Calculated properties

r²SCAN run on SnGeO4 (P2/c), neutral germanium vacancy, 24-atom cell finished: total magnetic moment per cell = 4 μB
optB86b-vdW run on cubic Laves phase Au2Pb, neutral gold vacancy, 24-atom cell, Pb-rich finished: E_form = 0.67 eV
r²SCAN run on LiMg4B3N6 (Im-3m) finished: crystallographic density Dx = 2.520 g/cm^3, average nearest-neighbor distance = 1.663 Å, cell length a = 6.625 Å, average distance d_avg from Mg to the 6 nearest atoms = 2.367 Å
PBEsol run on FeSi-type PtAl, (110) surface plane, 10.4 Å film finished: E_vac − EF = 4.66 eV
PBE run on HfGeO4 (hafnium germanate) (P2/c) finished: volume per atom = 12.5 Å^3/atom; vs lab value: HfGeO4 (I41/a): volume 10.34 Å³/atom (diffraction)
HSE06@PBE run on InGaO3 (R3c), (11-20) surface plane, 10.5 Å film finished: theoretical VBM–CBM gap = 2.99 eV; vs lab value: bulk InGaO3 (β-Ga2O3 type, C2/m): band gap 3.3 eV (approximate)
HSE06+D3(BJ) run on Cs6BiSb (P4/mmm) finished: theoretical VBM–CBM gap = 0.86 eV
HSE06 run on Cu2O (Pn-3m), Mg substituting for Cu, 25% Mg (remark: doubtful) finished: total magnetic moment per cell = 0.037 μB, largest local magnetic moment (spin contribution) = 0.003 μB
WC run on LaOs2Si2 (I4/mmm), (100) surface, 6.3 Å film (remark: doubtful: it includes the strain energy of another functional's geometry) finished: specific surface energy = 2.45 J/m^2
r²SCAN run on CuHf2 (C2/m) (remark: doubtful: it includes the strain energy of another functional's geometry) finished: ΔHf = -0.07 eV per atom
PBEsol run on CoTi, slab model of the (110) surface, about 12 Å thick, with Ga for the outermost Ti finished: magnetic moment = 0.04 μB/atom
PBEsol run on RhSi (rhodium monosilicide) (P21/c), (010) surface plane, 4.6 Å film finished: E_vac − EF = 4.77 eV
PBE run on MgRuN2 (R3m), (11-20) surface plane, 6.5 Å film finished: average DOS within approximately ±0.2 eV of the Fermi level = 0.489 states/eV per atom
PBE0@PBE run on β-Si3N4 (P63/m), neutral Si interstitial, 28-atom cell (remark: doubtful) finished: theoretical widest band gap in the vicinity of the Fermi level = 2.584 eV; vs lab value: undoped Si3N4 (amorphous): band gap 5.0 eV (approximate value)
r²SCAN run on Al3InP2As2 (Fmm2) finished: effective mass of electrons = 0.32 m_e
rVV10 run on Mg2CdO3 (Immm), (010) surface plane, 4.4 Å film (remark: doubtful: it includes the strain energy of another functional's geometry) finished: specific surface energy = 0.80 J/m^2
PBEsol run on CaLi2, slab model of the (10-10) surface, about 11 Å thick, with Sr for the outermost Ca finished: theoretical VBM–CBM gap = 0.00 eV
PBEsol run on BaSr3Zr2Sn2O12 (I4mm) (remark: doubtful: the cell and its end members may not have kept one structure) finished: mixing enthalpy with respect to P4/mmm Ba2ZrSnO6 and P4/mmm Sr2ZrSnO6 = 0.241 meV per atom
WC run on GaAlAs2 (P1), substitutional tin impurity at the aluminum site (site 1 of 3), 1 in 6 (remark: doubtful: it includes the strain energy of another functional's geometry) finished: substitution energy = 1.58 eV
MACE-MPA-0 (machine-learned potential) run on ZrHf2TiO8 (P-1) finished: ΔHf = -3.50 eV per atom
PBEsol run on In2Al5Ga3N10 (Pm) finished: crystallographic density Dx = 6.251 g/cm^3, average nearest-neighbor distance = 2.086 Å, cell length a = 5.172 Å, lattice constant b = 2.985 Å, lattice constant c = 12.40 Å, ∠(a, c) of the conventional cell = 98.01 °
PBE run on IrPtSi2 (P21/m), substitutional gallium impurity at the silicon site (6-fold site), 25% Ga finished: average DOS within approximately ±0.4 eV of the Fermi level = 0.250 states/eV per atom
LDA run on AlAs (aluminium arsenide), slab model of the (110) surface, about 14 Å thick, with Sb for the outermost As finished: theoretical VBM–CBM gap = 0.34 eV
PBEsol run on CoMn (Pm-3m), (110) surface plane, 9.9 Å film finished: average nearest-neighbor distance = 2.376 Å, film thickness t from the outermost nuclear positions = 8.025 Å, shortest interatomic distance d_min = 2.306 Å